Simulation summary

Formula	Space group	Case	Theory	Volume [Å³/atom]	lab value
Heusler HfPd2Al	Fm-3m	-	PBEsol	16.0	-
hexagonal aluminum diboride	P6/mmm, #191	-	vdW-DF-cx	8.6	-
Pt2Ga3	P-3m1	-0.75% biaxial strain in the (0001) plane	PET-MAD-S 1.6 (machine-learned potential)	16.3	unstrained Pt2Ga3 (P-3m1): volume 15.95 Å³/atom (diffraction)
tetragonal B$_2$NP	I$\bar{4}$2d, #122	-	PBEsol	8.5	-
rock-salt CaTe	Fm-3m	at 8 GPa	LDA	26.4	CaTe (Fm-3m) at ambient pressure: volume 31.93 Å³/atom (diffraction)
rhombohedral calcium cyanamide	R$\bar{3}$m, #166	+1.5% biaxial strain in the (0001) plane	PET-MAD-S 1.6 (machine-learned potential)	15.0	unstrained CaCN2 (R-3m): volume 14.54 Å³/atom (diffraction)
sulvanite copper niobium sulfide	-	-	PBE	21.2	volume 20.80 Å³/atom (294 K, diffraction)
tetragonal ordered ZnSe$_{0.5}$Te$_{0.5}$	P$\bar{4}$m2, #115	-1.2% biaxial strain in the (001) plane	PBEsol	24.8	-
hexagonal IrPt$_3$	P$\bar{6}$m2, #187	-	r2SCAN	15.1	-
D022 titanium trialuminide	-	-0.75% biaxial strain in the (001) plane	PBE	15.7	-
antifluorite Li2Se	Fm-3m	-	PW91	18.1	volume 18.05 Å³/atom (diffraction)
cubic aluminum arsenide	-	-2.25% biaxial strain in the (001) plane	PBEsol	22.3	unstrained AlAs (F-43m): volume 22.67 Å³/atom (diffraction)
Cu2O	Pn-3m	at 10 GPa	MACE-MPA-0 (machine-learned potential)	12.3	Cu2O (Pn-3m) at ambient pressure: volume 12.96 Å³/atom (diffraction)
rock-salt lanthanum phosphide	Fm$\bar{3}$m, #225	at 8 GPa	rSCAN	25.5	LaP (Fm-3m) at ambient pressure: volume 27.34 Å³/atom (diffraction)
indium antimonide-I	-	-	TPSS	36.0	volume 33.98 Å³/atom (diffraction)
InAlN2	R3m	+1.5% biaxial strain in the (0001) plane	PBEsol	13.2	-
trigonal AlBPSb	P3m1, #156	-	PET-MAD-S 1.6 (machine-learned potential)	19.5	-
tetragonal diplatinum silicide	-	at 2 GPa	PET-OMat-S (machine-learned potential)	15.6	Pt2Si (I4/mmm) at ambient pressure: volume 15.49 Å³/atom (diffraction)
zinc-blende InP	F-43m	-1% biaxial strain in the (111) plane	PET-OMat-S (machine-learned potential)	26.1	unstrained InP (F-43m): volume 25.27 Å³/atom (diffraction)
orthorhombic cesium peroxide	Immm, #71	+2.4% biaxial strain in the (001) plane	BLYP+D3	29.3	unstrained CsO (Immm): volume 26.11 Å³/atom (diffraction)
rhombohedral dibarium nitride	R$\bar{3}$m, #166	-	revPBE	34.9	volume 35.03 Å³/atom (293 K, diffraction)
zinc-blende CdTe	F-43m	-	PBEsol	34.4	volume 34.01 Å³/atom (diffraction)
moissanite-6H (silicon carbide)	-	started as P63mc (form 2)	PBEsol	10.3	volume 10.36 Å³/atom (6-layer polytype, diffraction)
zinc-blende ZnSe	F-43m	+2% biaxial strain in the (001) plane	MACE-MPA-0 (machine-learned potential)	24.1	unstrained ZnSe (F-43m): volume 22.55 Å³/atom (diffraction)
cubic zirconium trialuminide	-	-	PBEsol	16.9	ZrAl3 (I4/mmm): volume 17.28 Å³/atom (diffraction)
tetragonal iridium oxide	P4$_2$/mnm, #136	-1.2% biaxial strain in the (001) plane	PBEsol	10.3	unstrained IrO2 (P42/mnm): volume 10.68 Å³/atom (diffraction)
trigonal LuO$_3$Y	P3m1, #156	-	PET-OMAD-S (machine-learned potential)	13.3	-
Ga3BP4	P-43m	-	PET-MAD-S 1.6 (machine-learned potential)	17.8	-
NaCl-type scandium monosulfide	-	+2.4% uniaxial strain along [001]	PBEsol	17.4	unstrained ScS (Fm-3m): volume 17.23 Å³/atom (diffraction)
tetragonal AgAlCuNb	P4mm, #99	-	PBE	15.6	-
cubic chromium	Im$\bar{3}$m, #229	at 6 GPa	PET-OMAD-S (machine-learned potential)	10.8	Cr (Im-3m) at ambient pressure: volume 11.99 Å³/atom (diffraction)
tetragonal ordered Mg$_{0.5}$Zn$_{0.5}$O	P$\bar{4}$m2, #115	-0.8% biaxial strain in the (100) plane	PBEsol	11.7	-